Simulation summary

KLiNb2S6 (space group R3) was studied in MN15, where its computed smallest direct gap equals 3.645 eV. CrSrF4 (space group I4/mcm) (collinear AFM, moments changing sign from one (101) plane to the next) was studied in M05-2X, where its computed smallest direct gap equals 8.314 eV and its largest spin moment on one atom equals 3.765 μB. C2Cl4N3P (space group Cmcm) (+1% (001) biaxial strain) was studied in rev-vdW-DF2, where its computed smallest direct gap equals 3.603 eV. Within HSE, Zr3Ba4O10 (space group I4/mmm) (pressure: 4 GPa) is found to have a computed smallest direct gap of 4.923 eV. AgCuSiSSe2 (space group P21) was studied in r²SCAN+D3(BJ), where its computed smallest direct gap equals 1.404 eV. Within HSE, CdPb2S3 (space group I4/mmm) (+1.5% (110) biaxial strain) is found to have a computed smallest direct gap of 1.609 eV, an energy relative to the unstrained cell of 3.451 meV/atom and a mean in-plane stress, positive in tension of 1.386 GPa. SrB2PbO6 (space group R-3) was studied in HSE, where its computed smallest direct gap equals 4.451 eV. AlLuH6 (space group R-3m) (same cell size and shape as NdAlH6) was studied in HSEsol, where its computed smallest direct gap equals 3.615 eV. Within rVV10, C7H4Br2Se (space group P21/m) is found to have a computed smallest direct gap of 0.871 eV. Within LC-ωPBE, tellurium (Te) (space group R-3) (pressure: 1.5 GPa) is found to have a computed smallest direct gap of 5.068 eV. Experiment gives Te (P3221) at ambient pressure a band gap of 0.33 eV. SnIn2PbO6 (space group R-3) (pressure: 6 GPa) was studied in r²SCANh, where its computed smallest direct gap equals 2.990 eV. Within HSE, Ge3SnSe2Te2 (space group P4mm) (uniaxially strained by +0.8% along [110]) is found to have a computed smallest direct gap of 0.652 eV, an energy relative to the unstrained cell of 0.650 meV/atom and a uniaxial stress, positive in tension of 1.071 GPa.